DFT results

Q: What does PBE+D3(BJ) give for orthorhombic Cd2O4SnZn (Amm2, orthorhombic)?
A: The Hill-averaged shear modulus GH is 22.34 GPa, the isotropic Young's modulus in the Voigt–Reuss–Hill (VRH) scheme is 61.88 GPa, the Hill-averaged Poisson ratio is 0.385, the vL (polycrystal) is 4.106 km/s and the transverse acoustic velocity vT in polycrystalline form is 1.777 km/s.

Q: What does PET-MAD-S 1.6 (machine-learned potential) give for orthorhombic Ge8Pb3Si5 (Pmm2, orthorhombic)?
A: The Hill-averaged shear modulus GH is 32.35 GPa, the isotropic Young's modulus in the Voigt–Reuss–Hill (VRH) scheme is 82.53 GPa, the Hill-averaged Poisson ratio is 0.276, the vL (polycrystal) is 4.327 km/s, the transverse acoustic velocity vT in polycrystalline form is 2.409 km/s and the Debye temperature derived from elastic moduli is 273.1 K.

Q: What does DFT (PBEsol) give for tetragonal ordered GaP0.5Sb0.5 (P-4m2, tetragonal)?
A: The Hill-averaged shear modulus GH is 38.86 GPa, the isotropic Young's modulus in the Voigt–Reuss–Hill (VRH) scheme is 97.09 GPa, the c11 is 123.8 GPa, the c12 is 24.31 GPa, the c13 is 45.38 GPa and the c33 is 102.9 GPa.

Q: What does DFT (PBEsol) give for tetragonal barium orthotitanate (Ba2TiO4) (I4/mmm, tetragonal) (in the Sr2TiO4 lattice)?
A: The Hill-averaged shear modulus GH is 56.68 GPa, the isotropic Young's modulus in the Voigt–Reuss–Hill (VRH) scheme is 156.1 GPa, the c11 is 335.6 GPa, the c12 is 140.0 GPa and the c13 is 140.1 GPa.

Q: What does EAM (force field) give for Co3NiPt4 (Im-3m)?
A: The Hill-averaged shear modulus GH is 40.12 GPa, the isotropic Young's modulus in the Voigt–Reuss–Hill (VRH) scheme is 113.7 GPa, the c11 is 238.5 GPa, the c12 is 220.7 GPa, the c44 is 95.29 GPa and the Hill-averaged Poisson ratio is 0.416.

Task: estimate the DFT (PBEsol) result for cubic MgO6SrTi2 (Fm-3m, cubic).
Answer: Hill-averaged shear modulus GH 106.4 GPa, isotropic Young's modulus in the Voigt–Reuss–Hill (VRH) scheme 269.0 GPa, c11 356.9 GPa, c12 106.8 GPa and c44 95.50 GPa

Task: estimate the MACE-MPA-0 (machine-learned potential) result for wurtzite mercuric telluride (wurtzite starting geometry).
Answer: Hill-averaged shear modulus GH 13.20 GPa, isotropic Young's modulus in the Voigt–Reuss–Hill (VRH) scheme 35.19 GPa, c11 56.11 GPa, c12 30.39 GPa, c13 21.70 GPa and c33 56.58 GPa
Measurements on HgTe (F-43m) find a shear modulus of 14.7 GPa and a Young's modulus of 39.4 GPa (290 K, Hill average from single-crystal stiffnesses).

Q: What does MACE-MPA-0 (machine-learned potential) give for rhombohedral Al4NiRu (R-3m, rhombohedral)?
A: The Hill-averaged shear modulus GH is 41.30 GPa, the isotropic Young's modulus in the Voigt–Reuss–Hill (VRH) scheme is 110.1 GPa, the c11 is 164.9 GPa, the c12 is 82.48 GPa, the c13 is 76.06 GPa and the c33 is 188.7 GPa.